With GLLB-SC, we obtain for Ti4O7 (P-1) (on the r2SCAN+U structure) a calculated lowest direct bandgap of 0.93 eV. Calculations on pyrite CoS₂ with PBE+U yield a bulk modulus B of 89 GPa. Experimentally, it has a bulk modulus of 118.3 GPa (cattierite, single crystal, linear P-V fit to 3.6 GPa, static compression). Calculations on stibnite (Sb₂S₃) with revPBE (remark: it relaxed far from the starting structure) yield a ΔEf of -0.23 eV per atom. Experimentally, it has a formation enthalpy of -36 kcal/mol (298 K). Calculations on paraelectric SbSI (on the r2SCAN+rVV10 structure) with HSE yield a calculated lowest direct bandgap of 2.39 eV. In the lab, it shows a smallest direct gap of 1.88 eV (paraelectric, along c, 298 K, E parallel to c, absorption edge). With MACE-MPA-0 (a learned potential that was trained on PBE), at its own relaxed structure and not DFT's, we obtain for hexagonal Pr₂O₃ a ΔEf of -3.25 eV per atom. As measured, it has a formation enthalpy of -3.78 eV/atom (A-type (hexagonal), 298.15 K). With revPBE+D3, we obtain for jeppeite (K₂Ti₆O₁₃) a ΔEf of -2.85 eV per atom. Calculations on monazite-type LaVO₄ with GGA-PBEsol yield an a-axis length of 6.661 Å, a cell length b of 7.245 Å, a cell parameter along the c axis of 8.324 Å and a unit-cell angle β of 125.54 °. Measurements on it find b = 7.283 Å (powder XRD at ambient pressure, on the paper's own axes). With BEEF-vdW, we obtain for pyrite-type MnTe₂ (Pa3̄) (remark: in its own antiferromagnetic order) a magnetization M of 0.00 μB/atom. Calculations on corundum-type Ti₂O₃ (R3̄c) with r2SCANh yield a Ti spin moment of 0.48 Bohr magnetons. With GGA-PBE, we obtain for farringtonite Mg3(PO4)2 (P21/c) a ΔEf of -2.62 eV per atom. When Mg3(PO4)2 (P21/c) is measured, the formation enthalpy is -3745.1 kJ/mol (farringtonite, 298.15 K). Calculations on h-LuMnO₃ (P6₃cm) with AM05 yield a C33 of 350 GPa, a C44 of 95.8 GPa and a C66 of 56.8 GPa. With HSE06+D3, we obtain for tetragonal potassium zinc tin selenide K₂ZnSn₂Se₆ (P4/ncc) a ΔEf of -0.85 eV per atom. With PBE+U, we obtain for rhombohedral chromium bromide CrBr₃ (R3̄) a Cr spin moment of 3.04 Bohr magnetons. Measurements on it find an ordered moment of 2.74 μB (rhombohedral layered, for Cr, 6 K, neutron powder diffraction). Calculations on rhombohedral gallium fluoride GaF₃ (R3̄c) with rVV10 yield a ΔEf of -2.69 eV per atom. Experimentally, GaF3 (R-3c) has a formation enthalpy of -3.01 eV/atom (298 K, thermochemical tables). With PBE0, we obtain for SbTeI (C2/m) (on the r2SCAN+rVV10 structure) a calculated band gap of 1.78 eV. Experimentally, SbTeI (phase not stated) has an optical gap of 1.28 eV (in the basal plane, E perpendicular to c). With G0W0 from r2SCAN, we obtain for β-PbF₂ (on the r2SCAN structure) a calculated band gap of 7.14 eV. Measurements on PbF2 (Fm-3m) find a band gap of 5.84 eV (298 K, reflectance). Calculations on Heusler Ru₂MnGe with vdW-DF2 yield a volume of 14.6 Å³ per atom. With revTPSS, we obtain for spinel CdCr₂Se₄ (Fd3̄m) a ΔEf of -0.58 eV per atom. Calculations on A15 Ti₃Ir with BLYP yield a magnetization M of 0.00 μB/atom. With AM05, we obtain for hexagonal titanium silicide Ti₅Si₃ (P6₃/mcm) a bulk modulus B of 151 GPa. Measurements on Ti5Si3 (P63/mcm) find a bulk modulus of 140 GPa (single crystal, Hill average of elastic constants measured by resonance). With B3LYP, we obtain for hexagonal La₃CuGeSe₇ (P6₃) (on the r2SCAN+rVV10 structure) a calculated lowest direct bandgap of 2.58 eV. When La3CuGeSe7 (P63) is measured, the band gap is 2.0 eV (hexagonal, approximate value). With rev-vdW-DF2, we obtain for trigonal Pb₅Ge₃O₁₁ (P3) an effective isotropic shear modulus μ of 22.3 GPa, a polycrystalline elastic modulus E of 55.9 GPa, a Poisson's ratio (polycrystalline average) of 0.256, a C11 of 66.9 GPa, a C12 of 25.2 GPa and a C13 of 18.1 GPa. In the lab, it shows a shear modulus of 23.82 GPa (trigonal, single crystal, 298 K, Hill average of single-crystal constants, adiabatic, ultrasonic pulse), a Poisson's ratio of 0.248 (trigonal, single crystal, 298 K, Hill average of single-crystal constants, adiabatic, resonance), a C11 of 67.8 GPa (298 K, ultrasonic pulse superposition), a C12 of 25.7 GPa (298 K, ultrasonic) and a C13 of 18.9 GPa (298 K, ultrasonic). With HSE06+D3, we obtain for LiGdF4 (I41/a) an a-axis length of 5.172 Å and a cell parameter along the c axis of 10.926 Å. With B3LYP, we obtain for orthorhombic CsB₃O₅ (P2₁2₁2₁) a calculated band gap of 7.10 eV. As measured, it has an optical gap of 7.42 eV (absorption edge).